First-principles data

| Compound | Space group | Case | Functional | Remark | Calculated bandgap energy [eV] | experimental value |
|---|---|---|---|---|---|---|
| SnSi5C6 | P3m1 | -1% uniaxial strain along [1-100] | GFN1-xTB (tight binding) | - | 1.90 | - |
| intermetallic Th2Ag | I4/mcm | - | optB88-vdW | - | 0.00 | band gap 0 eV (a metal, no gap) |
| GaAl3P3As | Cm | under biaxial strain of +1% in the (001) plane | HSE06@PBE | - | 2.06 | - |
| W4S3Se5 | P3m1 | under biaxial strain of -2% in the (0001) plane | DFT (PBE) | - | 0.74 | - |
| CoPS3 | - | sheet | HSEsol | - | 0.00 | - |
| intermetallic Li2PtGa | F-43m | under biaxial strain of +1.5% in the (110) plane | optB88-vdW | - | 0.00 | - |
| intermetallic SrAl4 | I4/mmm | +3% strain along the [001] axis, no transverse cell relaxation | revPBE+D3(BJ) | - | 0.00 | - |
| TiGeO4 | Cmmm | - | DFT-LDA | - | 1.07 | - |
| manganese monoselenide (MnSe) | Fm-3m | constrained to the MnS lattice | PBE+U | - | 0.00 | unstrained MnSe (NaCl type, Fm-3m): band gap 2.5 eV |
| molybdenum diarsenide (MoAs2) | C2/m | [001]–[010] shear strain: +3.6% | r2SCAN meta-GGA | - | 0.00 | unstrained MoAs2 (C2/m): band gap 0 eV (a metal, no gap) |
| beta-Si3N4 | P63/m | at 9 GPa | DFT (PBE) | - | 4.37 | Si3N4 (amorphous) at ambient pressure: band gap 5.0 eV (approximate value) |
| Sn5S2Se3 | R-3m | - | HSE06 hybrid DFT | doubtful: the step to a band edge, which was taken from another method's bands, may not hold here | 0.00 | - |
| cubic perovskite strontium titanium trioxide | - | (001) biaxial strain, ε∥ = +3%, ε⊥ = 0 | DFT (PBE) | - | 1.74 | unstrained SrTiO3 (cubic perovskite, Pm-3m): band gap 3.2 eV |
| tungsten(IV) sulfide (WS2) | P6_3/mmc | - | vdW-DF-cx | - | 0.90 | band gap 1.3 eV (approximate) |
| Tl3Br2I | P-6m2 | - | HSE06@PBE | - | 2.20 | - |
| CsCl-type RbI | Pm-3m | - | TPSS | - | 3.69 | RbI (rocksalt, Fm-3m): band gap 6.1 eV |
| hafnium zirconium sulfide HfZrS4 | P-3m1 | -2.4% uniaxial strain parallel to [1-100] | GW (G0W0@PBE) | - | 1.42 | - |
| Ag3VO4 | C2/c | -2.25% biaxial strain in the (001) plane, other dimensions held | HSE06 hybrid DFT | - | 1.99 | - |
| magnesium zinc scandium selenide MgZnSc4Se8 | F-43m | - | PBE0 | - | 2.15 | - |
| manganese(II) selenate (MnSeO4) | Cmcm | ferromagnetic order | MS2 | - | 0.43 | - |
| magnesium zinc oxide Mg2ZnO3 | P3m1 | - | DFT (PBEsol) | - | 1.93 | - |
| Ba3SnTi2O9 | P4/mmm | at 16 GPa | HSE06 hybrid DFT | - | 3.43 | - |
| mercury(II) sulfate (HgSO4) | F-43m | - | HSE06@PBE | - | 3.57 | HgSO4 (Pmn21): band gap 4.13 eV (298 K, UV-Vis-NIR transmittance) |
| Ru2CoNiSi8 | R3m | - | RPBE | - | 0.00 | - |